{"formula": "Zr3TiO8", "sg": "I-42m", "case": "neutral O vacancy (3-fold site), 24-atom cell", "xc": "PBEsol", "mean outward shift of the defect site's first shell of neighbours [Å]": -0.020, "largest shift of a host atom [Å]": 0.212}
{"formula": "orthorhombic barium titanate", "case": "neutral O self-interstitial, biaxially strained by +2.4% in the (001) plane, supercell of 30 atoms, pure-element chemical potentials", "xc": "RPBE", "remark": "doubtful: it includes the strain energy of another functional's geometry", "formation energy [eV]": 2.9}
{"formula": "spinel cadmium chromium sulfide", "sg": "Fd-3m", "case": "neutral antisite Cr on the Cd sublattice, cell size N_atoms = 28", "xc": "LDA", "remark": "doubtful: the moment doesn't fit the electron count, so bands are partly filled on this k-mesh", "net spin moment of the cell [μB]": 27.89, "largest spin moment on one atom [μB]": 3.436}
{"formula": "LiMgN", "sg": "P42/mmc", "case": "(101) surface, 5.8 Å film", "xc": "HSE06@PBE", "calculated band gap [eV]": 2.1, "expt.": "bulk LiMgN (alloy, Fm-3m): band gap = 3.2 eV (photoacoustic spectroscopy)"}
{"formula": "Ti2HfCN2", "sg": "Imm2", "case": "(010) surface, 4.3 Å film", "xc": "PBEsol", "mean distance to the nearest neighbour [Å]": 2.088, "distance between the film's outermost nuclei [Å]": 2.349, "shortest distance between two atoms [Å]": 2.061}
{"formula": "MoSTe", "case": "sheet", "xc": "PBE", "remark": "doubtful", "ionization energy [eV]": 5.8}
{"formula": "Mo2N (dimolybdenum nitride)", "sg": "R-3m", "case": "(10-11) facet, film 9.8 angstroms in thickness", "xc": "WC", "remark": "doubtful: it includes the strain energy of another functional's geometry", "surface energy [J/m²]": 2.7}
{"formula": "PtS2 (platinum disulfide)", "sg": "P-3m1", "case": "2D slab, 4-layer", "xc": "optB88-vdW", "electron affinity [eV]": 4.9}
{"formula": "hexagonal germanium dioxide(0001)", "case": "film 7.7 angstroms in thickness", "xc": "RPBE", "ionization energy [eV]": 8.0}
{"formula": "Hf2ZrSTeSe4", "sg": "Cm", "xc": "PET-OMat-S (machine-learned potential)", "remark": "doubtful: it includes the strain energy of another functional's geometry", "energy of mixing from Hf2ZrSSe5 and Hf2ZrSTe5 in the Cm structure [meV/atom]": -2.064}
{"formula": "TiGaSb(100)", "sg": "Fdd2", "case": "film 6.6 angstroms in thickness", "xc": "PBE", "remark": "doubtful: it includes the strain energy of another functional's geometry", "surface energy [J/m²]": 1.1}
{"formula": "Cd2Zn4S3TeSe2", "sg": "Cm", "xc": "PBE", "calculated band gap [eV]": 0.3}